Calculated properties

DFT (PBEsol) gives a (11-20) slab of L11 CuNi (R-3m) (7.5 Å film) a work function of 4.2 eV.

r2SCAN meta-GGA predicts that the (100) surface of SrPtGe3 (I4mm) (4.5 Å film) has a work function of 4.1 eV.

r2SCAN meta-GGA predicts that a sheet of CdGeSe2 (R3m) (2 layers) (remark: doubtful) has a work function of 6.2 eV.

DFT (PBE) gives a (0001) slab of C40 Si2Ta (6.6 Å film) a work function of 4.2 eV. In the lab, Si2Ta (P6222) shows a work function of 4.71 eV (298 K).

DFT (PBE) predicts that a (1 1 0) slab of CoMnPd2 (Pmmm) (4.4 Å film) has a work function of 4.7 eV.

DFT-LDA predicts that the (10-10) surface of hexagonal FeGe (P6/mmm) (15.6 Å film) has a work function of 4.8 eV.

DFT (PBEsol) gives a (1 0 0) slab of orthorhombic B2Ru (5.7 Å film) a work function of 5.2 eV.

DFT (PBEsol) predicts that a (0 0 1) slab of H4Li4Rh (I4/m) (8.0 Å film) has a work function of 3.1 eV.

DFT (PBE) gives a (1 1 1) slab of La3Mg (Pm-3m) (5.8 Å film) a work function of 3.1 eV.

revPBE predicts that a (1 0 0) slab of Fe4Ni (C2/m) (5.7 Å film) has a work function of 3.6 eV.

r2SCAN meta-GGA predicts that a (10-10) slab of AgCo (R-3m) (6.3 Å film) has a work function of 4.5 eV.

DFT (PBEsol) gives a (10-10) slab of AuCu3Sn4 (P-3m1) (10.8 Å film) a work function of 4.4 eV.

DFT (PBE) predicts that an atomically thin sheet of CrNbSe4 (Pmn21) (2 layers) has a work function of 5.1 eV.

r2SCAN meta-GGA predicts that a (1 0 0) slab of CoRuSi2 (P21) (4.6 Å film) (remark: doubtful) has a work function of 4.6 eV.

DFT-LDA gives an atomically thin sheet of C (R-3m) (2 layers) (remark: doubtful) a work function of 4.5 eV. As measured, C (monolayer graphene, P63/mmc) has a work function of 4.62 eV (monolayer, photoemission low kinetic energy cutoff).

DFT (PBEsol) predicts that the (100) surface of Co2HfSi2 (I4/mmm) (7.4 Å film) has a work function of 4.7 eV.